{"formula": "Mg3As2 (magnesium arsenide)", "sg": "#206", "xc": "r²SCAN+rVV10", "bulk elastic modulus [GPa]": 56}
{"formula": "VWO4", "sg": "C2/m", "xc": "r2SCAN", "bulk elastic modulus [GPa]": 253}
{"formula": "Hf2ZrB4P", "sg": "P-6m2", "xc": "r2SCAN", "bulk elastic modulus [GPa]": 217}
{"formula": "Al5MgSc2", "sg": "#123", "xc": "r²SCAN+rVV10", "bulk elastic modulus [GPa]": 85}
{"formula": "Al3BS6", "sg": "#7", "xc": "r2SCAN", "bulk elastic modulus [GPa]": 44}
{"formula": "NdOBr (neodymium oxybromide)", "sg": "#129", "xc": "r²SCAN+rVV10", "bulk elastic modulus [GPa]": 51}
{"formula": "RuWB4", "sg": "#51", "xc": "r2SCAN", "bulk elastic modulus [GPa]": 318}
{"formula": "SiSe (silicon monoselenide)", "sg": "#36", "xc": "r²SCAN+rVV10", "bulk elastic modulus [GPa]": 30}
{"formula": "Mo3HfO8", "sg": "#156", "xc": "r2SCAN", "bulk elastic modulus [GPa]": 205}
{"formula": "PbRbCsSi", "sg": "#88", "xc": "r2SCAN", "bulk elastic modulus [GPa]": 13}
{"formula": "CuO (cupric oxide)", "sg": "#142", "xc": "r²SCAN+U", "bulk elastic modulus [GPa]": 167}
{"formula": "BN (boron nitride)", "sg": "#187", "experiment": "BN (zinc blende, F-43m): bulk modulus = 400 GPa (300 K, adiabatic, derived from elastic constants)", "xc": "r2SCAN", "bulk elastic modulus [GPa]": 131}
{"formula": "ZrSc2As2Se", "sg": "#71", "xc": "r²SCAN+rVV10", "bulk elastic modulus [GPa]": 102}
{"formula": "Sn3Pt4Zr3YSb", "sg": "#215", "xc": "r2SCAN", "bulk elastic modulus [GPa]": 135}
{"formula": "Ir5Rh3Sb8Se6S2", "sg": "#1", "xc": "r2SCAN", "bulk elastic modulus [GPa]": 136}
{"formula": "Al10Ag3Na4Si4", "sg": "#139", "xc": "r2SCAN", "bulk elastic modulus [GPa]": 56}
{"formula": "Nb2Ta4Ba5CsO18", "sg": "#47", "xc": "r2SCAN", "bulk elastic modulus [GPa]": 190}
{"formula": "ThGd2SrAs4", "sg": "#13", "xc": "r2SCAN", "bulk elastic modulus [GPa]": 72}
{"formula": "TiPt2O6", "sg": "#162", "xc": "r2SCAN", "bulk elastic modulus [GPa]": 236}
{"formula": "AlN (aluminum nitride)", "sg": "#58", "experiment": "AlN (P63mc): bulk modulus = 211 GPa", "xc": "r2SCAN", "bulk elastic modulus [GPa]": 205}
{"formula": "AlB2-type hafnium diboride", "experiment": "bulk modulus = 282 GPa (powder, radial X-ray diffraction under pressure)", "xc": "r2SCAN", "bulk elastic modulus [GPa]": 257}
{"formula": "C29H4", "sg": "#164", "xc": "r²SCAN+rVV10", "bulk elastic modulus [GPa]": 149}
{"formula": "CrMnCo4GaSn", "sg": "P4/mmm", "xc": "r2SCAN", "bulk elastic modulus [GPa]": 188}
{"formula": "Co2DyB2", "sg": "#139", "xc": "r2SCAN", "bulk elastic modulus [GPa]": 157}